Simulation summary

| compound | space group | case | theory | remark | result | expt. |
|---|---|---|---|---|---|---|
| LiF | Fm-3m | - | hybrid DFT (HSE06) | - | calculated maximum bandgap in the neighbourhood of the Fermi energy 11.12 eV; calculated E_gap (HOMO-LUMO) 11.12 eV | band gap 14.2 eV (single crystal, direct) |
| monoclinic Ge2Si3 | Cm | - | GFN1-xTB (tight binding) | - | calculated maximum bandgap in the neighbourhood of the Fermi energy 0.411 eV; calculated E_gap (HOMO-LUMO) 0.411 eV | - |
| tetragonal MgZnO2 | P-4m2 | Ag at the Mg position, 1 out of 8 | r²SCANh+D4 | - | calculated maximum bandgap in the neighbourhood of the Fermi energy 1.572 eV; calculated E_gap (HOMO-LUMO) 1.044 eV; cell spin magnetic moment 1 μ_B; highest spin moment of any atom 0.362 μ_B | MgZnO2 (alloy, P63mc): band gap 4.5 eV (film) |
| tetragonal In5AlP6 | P-4m2 | - | hybrid DFT (HSE06) | - | calculated maximum bandgap in the neighbourhood of the Fermi energy 1.541 eV; calculated E_gap (HOMO-LUMO) 1.541 eV | - |
| willemite-II silicon nitride | I-43d | C at the N position, doped with 12.5% carbon | DFT-PBE | - | calculated maximum bandgap in the neighbourhood of the Fermi energy 2.528 eV; calculated E_gap (HOMO-LUMO) 0.000 eV | undoped Si3N4 (amorphous): band gap 5.0 eV (stoichiometric) |
| rhombohedral ScInN2 | R-3m | Zr at the Sc position, biaxially strained by +1.2% in the (0001) plane ({111} in cubic notation), 14.3% replaced by zirconium | DFT (LDA) | - | calculated maximum bandgap in the neighbourhood of the Fermi energy 1.828 eV; calculated E_gap (HOMO-LUMO) 0.000 eV | - |
| rhombohedral lanthanum aluminum oxide | - | neutral vacant O site, supercell of 40 atoms | DFT-PBE | - | calculated maximum bandgap in the neighbourhood of the Fermi energy 2.185 eV; calculated E_gap (HOMO-LUMO) 1.494 eV | undoped LaAlO3 (R-3c): band gap 5.6 eV (single crystal, optical measurement) |
| orthorhombic ScTaO4 (scandium tantalate) | Pnc2 | Hf at the Sc position, 1 out of 4 | DFT-PBE | - | calculated maximum bandgap in the neighbourhood of the Fermi energy 3.451 eV; calculated E_gap (HOMO-LUMO) 0.000 eV | - |
| trigonal MgCdSSe | P3m1 | neutral Se-on-S antisite defect, supercell of 36 atoms | DFT (r2SCAN) | - | calculated maximum bandgap in the neighbourhood of the Fermi energy 1.988 eV; calculated E_gap (HOMO-LUMO) 1.988 eV | - |
| ZrO2 | P42/nmc | Nb substituting for Zr, 1 in 8 | DFT-PBEsol | - | calculated maximum bandgap in the neighbourhood of the Fermi energy 3.436 eV; calculated E_gap (HOMO-LUMO) 0.000 eV | undoped ZrO2 (tetragonal, P42/nmc): band gap 5.8 eV |
| MgAgAs-type TiPtGe | - | neutral Ge-on-Pt antisite defect, supercell of 24 atoms | DFT-PBE | doubtful | calculated maximum bandgap in the neighbourhood of the Fermi energy 0.351 eV | - |
| rhombohedral ZnIn2GeO6 | R-3 | - | DFT-PBE | - | calculated maximum bandgap in the neighbourhood of the Fermi energy 1.154 eV; calculated E_gap (HOMO-LUMO) 1.154 eV | - |
| monoclinic ZnCd3S4 | Cm | neutral S-on-Cd antisite defect (site 2 of 3), supercell of 32 atoms | B3LYP | - | calculated maximum bandgap in the neighbourhood of the Fermi energy 2.322 eV; calculated E_gap (HOMO-LUMO) 2.322 eV | - |
| GeSi13 | Cm | neutral Ge-on-Si antisite (site 4 of 13), 42-atom cell | HSE06@PBE | - | calculated maximum bandgap in the neighbourhood of the Fermi energy 1.142 eV; calculated E_gap (HOMO-LUMO) 1.142 eV | - |
| HfZrO4 | P21 | - | DFT-PBE | - | calculated maximum bandgap in the neighbourhood of the Fermi energy 3.712 eV; calculated E_gap (HOMO-LUMO) 3.712 eV | - |
| Ni3TeO6 | R3 | - | r²SCAN+rVV10 | - | calculated maximum bandgap in the neighbourhood of the Fermi energy 0.955 eV; calculated E_gap (HOMO-LUMO) 0.955 eV | band gap 2.6 eV (single crystal, optical transmittance) |
| MoSe2 | - | Nb substituting for Mo in a sheet, 25% Nb | WC | - | calculated maximum bandgap in the neighbourhood of the Fermi energy 1.494 eV; calculated E_gap (HOMO-LUMO) 0.000 eV | - |
| orthorhombic GeSi3O8 | Immm | neutral Ge-on-Si antisite defect (site 2 of 2), supercell of 36 atoms | revPBE+D3(BJ) | - | calculated maximum bandgap in the neighbourhood of the Fermi energy 3.353 eV; calculated E_gap (HOMO-LUMO) 3.353 eV | - |
| GeSb2Se2Te2 | R3m | Cl substituting for Se (6-fold site), 1 in 8 | DFT (LDA) | - | calculated maximum bandgap in the neighbourhood of the Fermi energy 0.238 eV; calculated E_gap (HOMO-LUMO) 0.000 eV | - |
| cubic perovskite calcium zirconium oxide | - | Nb at the Zr position, doped with 12.5% niobium | DFT (r2SCAN) | - | calculated maximum bandgap in the neighbourhood of the Fermi energy 3.448 eV; calculated E_gap (HOMO-LUMO) 0.000 eV | - |
| Ga2BiSe4 | P4/nnc | Al substituting for Ga (site 1 of 2), 1 in 8 | HSE06@PBE | - | calculated maximum bandgap in the neighbourhood of the Fermi energy 2.725 eV; calculated E_gap (HOMO-LUMO) 2.725 eV | - |
| alpha-lead monoxide | P4/nmm | - | DFT-PBE | - | calculated maximum bandgap in the neighbourhood of the Fermi energy 1.072 eV; calculated E_gap (HOMO-LUMO) 1.072 eV | band gap 1.94 eV (an indirect gap, at 300 K, by optical absorption, on a single crystal) |
| SnSi5C6 | P3m1 | - | DFT (r2SCAN) | - | calculated maximum bandgap in the neighbourhood of the Fermi energy 1.055 eV; calculated E_gap (HOMO-LUMO) 1.055 eV | - |
| trigonal WMoSeTe3 | P3m1 | Sb at the Se position, 1 out of 4 | rev-vdW-DF2 | - | calculated maximum bandgap in the neighbourhood of the Fermi energy 0.296 eV; calculated E_gap (HOMO-LUMO) 0.000 eV | - |